Simulation summary

vdW-DF2 predicts that Cd2SSe (space group I41/amd) (at 2 GPa) has a density of states within about 0.2 eV of the Fermi level of 0.309 states/eV per atom.

revTPSS predicts that tetragonal IrV (under biaxial strain of +1% in the (100) plane) has a volume of 14 Å³/atom. As measured, unstrained IrV (P4/mmm) has a volume of 13.79 Å³/atom (diffraction).

vdW-DF-cx predicts that tetragonal Al₂NaLiS₄ (space group I-4, no. 82) (remark: doubtful: it relaxed to a cell whose proportions differ from the given one's by over 8%) has a hole mass (harmonic mean over directions) of 0.821 m_e.

r2SCAN gives trigonal RuPbTeO₆ (space group P312, no. 149) (at a pressure of 2.5 GPa) (remark: without LO-TO splitting) a highest zone-center phonon frequency of 665 cm-1.

LDA gives trigonal IrBaAsO₆ (space group P312, no. 149) a calculated band gap of 0.0 eV.

PBEsol+DMFT predicts that cubic AlWTaTi (space group F-43m, no. 216) has a largest lasting moment of a d shell in the paramagnet of 0.056 μB, a largest instantaneous moment of a d shell of 1.592 μB and a mass enhancement of the quasiparticles of 1.041.

SevenNet-0 (machine-learned potential) predicts that rhombohedral BiScBa₂O₆ (space group R-3, no. 148) has a volume of 15 Å³/atom.

HSE06 predicts that LaLuV2O8 (space group I-4m2) (on the lattice of LuInV2O8) has a calculated band gap of 4.5 eV.

PBEsol gives tetragonal Ag₃CuAu₄Sc₄ (space group I4mm, no. 107) a volume of 17 Å³/atom.

rVV10 gives triclinic MoVS₃Se (space group P1, no. 1) a volume of 19 Å³/atom.

PBEsol gives orthorhombic BAl₃P₃As (space group Pmm2, no. 25) a volume of 19 Å³/atom.

MS1 predicts that tetragonal AuRb₃Cl₂ (space group I4/mmm, no. 139) has a formation energy of -1.4 eV/atom.

HSE06 gives triclinic In₃ZnAsTe₄ (space group P1, no. 1) a lowest optical phonon at the zone centre (negative if imaginary) of 54.90 cm⁻¹.

MS-B86bl predicts that hexagonal TiN (space group P-6m2, no. 187) has a density of states within about 0.2 eV of the Fermi level of 0.466 states/eV per atom, a mean Fermi velocity of 2.921 10⁵ m/s, a spin polarisation near the Fermi level of 41.19 %, a largest spin moment on one atom of 0.607 μB and an energy relative to the rocksalt structure of 326.3 meV/atom.

HSE06 predicts that tetragonal GaZn₂MgCa (space group I-4m2, no. 119) has a lowest optical phonon at the zone centre (negative if imaginary) of 98.19 cm⁻¹.

r2SCAN predicts that HfPtSi (space group F-43m) has a formation energy of -1.1 eV/atom.

LDA (VWN) predicts that cubic Zn₄SO₃ (space group P-43m, no. 215) (remark: doubtful: it includes the strain energy of another functional's geometry) has an energy of mixing from ZnS and ZnO in the F-43m structure of 81.06 meV/atom.

HSE06+D3(BJ) gives monoclinic C₂H₃AgClN (space group P2₁/m, no. 11) a volume of 14 Å³/atom.

HSE03 predicts that Ni3Si (space group Pm-3m) (+2% uniaxial strain along [110], other dimensions held) has a density of states within about 0.2 eV of the Fermi level of 0.402 states/eV per atom, a mean Fermi velocity of 1.888 10⁵ m/s, an energy relative to the unstrained cell of 4.800 meV/atom and a uniaxial stress, positive in tension of 7.124 GPa.

PET-OMAD-S (machine-learned potential) predicts that tetragonal AuZr₄Hf (space group P4/mmm, no. 123) has a volume of 21 Å³/atom.

PBEsol predicts that orthorhombic ordered Ga₀.₁₂₅Al₀.₈₇₅N (space group Cmmm, no. 65) (under biaxial strain of +1% in the (001) plane) (remark: without LO-TO splitting) has a highest zone-center phonon frequency of 743 cm-1.

r2SCAN gives tetragonal CdPb₂SSe₂ (space group I4mm, no. 107) a volume of 27 Å³/atom.

PBEsol predicts that rhombohedral Bi₂AuGa (space group R3m, no. 160) (remark: without LO-TO splitting) has a highest zone-center phonon frequency of 167 cm-1.

HSE03 predicts that monoclinic Al₂AuPdTa₂ (space group C2/m, no. 12) has a bulk modulus of 191 GPa.

r2SCAN predicts that tetragonal Y₂NBi (space group P4/nmm, no. 129) (under biaxial strain of -1% in the (110) plane) has a lowest optical phonon at the zone centre (negative if imaginary) of 51.13 cm⁻¹.

r2SCAN gives Hg4Mg3Se2Te5 (space group R3m) a volume of 33 Å³/atom.

PBEsol predicts that orthorhombic BeKN (space group Cmce, no. 64) has a lowest optical phonon at the zone centre (negative if imaginary) of 80.99 cm⁻¹, a mean electronic relative permittivity of 4.503, a mean lattice thermal conductivity at 300 K of 7.930 W/(m K), a mean lattice thermal conductivity at 300 K with a single isotope of each element of 7.985 W/(m K) and a long-wavelength refractive index (mean over directions) of 2.122.

r2SCAN gives trigonal RhLiCs₂Cl₆ (space group P-3m1, no. 164) (remark: doubtful) a hole mass (harmonic mean over directions) of 3.316 m_e.

LAK predicts that tetragonal ZrCdRb₂O₄ (space group I-4, no. 82) (remark: doubtful: it includes the strain energy of another functional's geometry) has a formation energy of -2.4 eV/atom.

BEEF-vdW gives tetragonal SnPd₆Ta (space group P4/mmm, no. 123) a formation energy of -0.4 eV/atom.

HSE06+BSE predicts that wurtzite AlN (space group P63mc) (+2% uniaxial strain along [0001], other dimensions held) has a refractive index at 589 nm with excitons of 2.242. Experiment gives unstrained AlN (wurtzite, P63mc) a refractive index of 2.25 (at 400 nm).

r2SCAN gives rhombohedral BiTlNa₂I₆ (space group R3, no. 146) a static dielectric constant of 13.